Simulation summary

Calculations on Li3AgCl4 (space group I-42m) with DFT-LDA yield a calculated band-gap energy of 3.36 eV.
Calculations on K2CdSnS4 (space group C2) with WC yield a mean atomic volume of 28.1 Å³/atom.
With AM05, we obtain for TiMoGe2Si2 (space group Amm2) a density of electronic states g(E) within roughly 0.2 eV on either side of the Fermi level of 0.418 states/eV per atom.
Calculations on hexagonal WSi2 (space group P6_422) with DFT (PBEsol) yield a mean atomic volume of 13.3 Å³/atom. As measured, WSi2 (I4/mmm) has a volume of 13.48 Å³/atom (diffraction).
Calculations on vacancy-ordered double perovskite Rb2SnCl6 (space group Fm-3m) with DSH yield a calculated lowest direct bandgap of 5.775 eV. Measurements on it find an optical gap of 4.42 eV (powder, diffuse reflectance).
With r2SCAN meta-GGA, we obtain for ordered Zn0.5Cd0.25Hg0.25S0.75Se0.25 (space group Pm) a lowest zone-center optical phonon frequency (negative if imaginary) of 26.17 cm⁻¹.
Calculations on Cd3ZnS2Te2 (space group R3m) with DFT (PBEsol) yield a mean atomic volume of 27.7 Å³/atom.
Calculations on Rb2NaIrCl6 (space group I4/m) with DFT-LDA yield a formation energy per atom of -1.79 eV/atom.
With DFT (PBEsol), we obtain for ScAlN2 (space group Pmc21) (-0.75% uniaxial strain along [010]) (remark: doubtful) a lattice parameter b of 6.056 Å, a lattice parameter c of 4.567 Å and an average lateral strain of 0.534 %.
Calculations on AuGeAs (space group C2) with DFT (PBEsol) yield a mean atomic volume of 21.2 Å³/atom.
Calculations on MgBi2O6 (space group P4_2/mnm) (+2% uniaxial strain along [001]) with r2SCAN meta-GGA yield a lattice parameter a of 4.811 Å, a lattice parameter c of 9.957 Å, a crystal density of 7.758 g cm⁻³, an average distance from each atom to its closest neighbor of 2.086 Å, a shortest Mg nearest-neighbour distance of 2.065 Å and a maximum first-shell Mg–neighbour separation r_max of 2.109 Å. Measurements on unstrained MgBi2O6 (trirutile, P42/mnm) find a = 4.826, c = 9.719 Å (X-ray diffraction).
With DFT (PBEsol), we obtain for wolframite InTaO4 (-0.5% uniaxial strain along [010]) (remark: without LO-TO splitting) a highest phonon wavenumber at q = 0 (without LO–TO splitting) of 803 cm⁻¹. Experiment gives unstrained InTaO4 (P2/c) a highest zone-centre phonon of 829 cm⁻¹ (powder, Raman scattering).
Calculations on CrS (space group P6_3/mmc) with r2SCAN meta-GGA (remark: not the ground state) yield a density of electronic states g(E) within roughly 0.2 eV on either side of the Fermi level of 0.428 states/eV per atom, a spin polarisation of the electronic states near the Fermi level of 75.50 % and a maximum atom-resolved spin moment of 3.725 μ_B. Experimentally, CrS (C2/c) has an ordered moment of 3.4 μB (for Cr, 77 K).
Calculations on CsNaOsO4 (space group I-4) with DFT (PBEsol) yield a lowest zone-center optical phonon frequency (negative if imaginary) of 69.67 cm⁻¹.
With r2SCAN meta-GGA, we obtain for Ca4Pd (space group Pm-3m) a crystal density of 2.408 g cm⁻³, an average distance from each atom to its closest neighbor of 3.079 Å, a lattice parameter a of 5.687 Å and an average nearest-neighbor distance at the 6-coordinate Pd site of 2.844 Å.
Calculations on NaTaOCl4 (space group C2) (-2.4% biaxial strain in the (100) plane) with HSE06+D3(BJ) yield a mean atomic volume of 21.1 Å³/atom.